Simulation summary

Q: What does SevenNet-l3i5 (machine-learned potential) give for ScZrNi2 [Fm-3m]?
A: The bulk modulus is 120 GPa.

Task: estimate the r2SCAN result for a neutral vacancy on the Np sublattice (V(Np)) in NpGe3 [P4/mmm] (32-atom supercell, Ge-rich conditions) (remark: doubtful: it includes the strain energy of another functional's geometry).
Answer: defect formation energy 1.49 eV

Task: estimate the PET-OMAD-S (machine-learned potential) result for a neutral vacancy on the As sublattice (V(As)) (site 1 of 2) in La4BiAs2Te [P2/m] (32-atom supercell, elemental reference states).
Answer: defect formation energy 2.91 eV

Task: estimate the HSE06 result for Ni12AlAs3 [P4/mmm].
Answer: energy of formation -0.21 eV per atom

Task: estimate the HSE06 result for an Ir atom occupying an Al lattice site (Ir(Al)) in Ti2AlC MAX phase (1 out of 8).
Answer: substitution energy 0.64 eV

Task: estimate the SevenNet-l3i5 (machine-learned potential) result for CaPtSi [Pnma].
Answer: energy of formation -0.95 eV per atom

Task: estimate the PBEsol result for BaIn [Cmcm].
Answer: density of states within about 0.2 eV of the Fermi level 0.412 states/eV per atom

Task: estimate the r2SCAN result for the (1 0 0) surface plane of Ga8Sn [I4/mmm] (thickness t = 8.7 Å).
Answer: density of states within about 0.2 eV of the Fermi level 0.351 states/eV per atom

Q: What does HSE06 give for B19 WIr [Pmma] (remark: doubtful: it includes the strain energy of another functional's geometry)?
A: The energy of formation is -0.33 eV per atom.

Q: What does r2SCAN give for RuCu5 [C2/m]?
A: The density of states within about 0.4 eV of the Fermi level is 0.497 states/eV per atom.

Task: estimate the r2SCAN+D3(BJ)-ATM result for a Si atom occupying a Ga lattice site (Si(Ga)) in ZrCu2Ga [Fm-3m] (1 out of 8).
Answer: density of states within about 0.4 eV of the Fermi level 0.288 states/eV per atom

Experimentally, EuFe4Sb12 (Im-3) has a = 9.17 Å (polycrystal, powder X-ray diffraction).
Q: What does PBEsol give for skutterudite EuFe4Sb12 (remark: not the ground state)?
A: The lattice constant a is 9.056 Å.

Task: estimate the vdW-DF-cx result for Al2Ga3N3As2 [C2] (remark: doubtful: it includes the strain energy of another functional's geometry).
Answer: energy of mixing from Ga5N3As2 and Al5N3As2 in the C2 structure 21.17 meV/atom

Q: What does r2SCAN give for a neutral In self-interstitial (In(i)) in ordered Mg0.5Cd0.5In2O4 [R3m] (cell size N_atoms = 28)?
A: The largest shift of a host atom is 1.590 Å.

Q: What does r2SCAN give for Nb4TeS5 [Cm] (remark: doubtful: it includes the strain energy of another functional's geometry)?
A: The energy of mixing from Nb2Te3 and Nb2S3 in the C2/m structure is 73.36 meV/atom.

Task: estimate the HSEsol result for the (11-20) surface plane of TiVC2 [P63/mmc] (thickness t = 4.5 Å).
Answer: calculated band gap 0.00 eV

Task: estimate the r2SCAN+rVV10 result for a Mn atom occupying a Mg lattice site (Mn(Mg)) (5-fold site) in Mg3BN3 [P4/mmm] (1 out of 24).
Answer: net spin moment of the cell 5 μB and largest spin moment on one atom 3.922 μB

Task: estimate the r2SCAN result for Hf2Ag7Au [Amm2].
Answer: mean distance from Ag to its 10 nearest neighbours 2.898 Å

Q: What does r2SCAN give for RbTcF6 [R-3m] (remark: doubtful: the average over energy may be far from the value at the Fermi level itself, and can even change the other way)?
A: The density of states within about 0.4 eV of the Fermi level is 1.037 states/eV per atom.

Q: What does PET-OMAD-S (machine-learned potential) give for HfIn7Bi8 [Imm2] (middle pair)?
A: The interaction energy of the pair (negative for attraction) is -0.135 eV.

Task: estimate the HSE06 result for Be substituting for Cr in C11b Cr2Al [I4/mmm] (1 in 18).
Answer: density of states within about 0.4 eV of the Fermi level 0.424 states/eV per atom

Q: What does WC give for the (10-10) surface plane of Zr3Rh2AuAl3 [P-62m] (thickness t = 18.8 Å)?
A: The density of states within about 0.2 eV of the Fermi level is 0.569 states/eV per atom.

Q: What does DD-r2SCANH give for a S atom occupying an O lattice site (S(O)) (next to 1 Mo) in La6MoO12 [R-3] (dopant: S, 8.33%)?
A: The calculated widest gap near the Fermi level is 3.839 eV and the calculated gap between filled and empty levels is 3.839 eV.

Q: What does r2SCAN give for a neutral Cd-on-Hg antisite defect (Cd(Hg)) in Mg3Cd2HgTe6 [P3m1] (cell size N_atoms = 48)?
A: The calculated widest gap near the Fermi level is 1.134 eV and the calculated gap between filled and empty levels is 1.134 eV.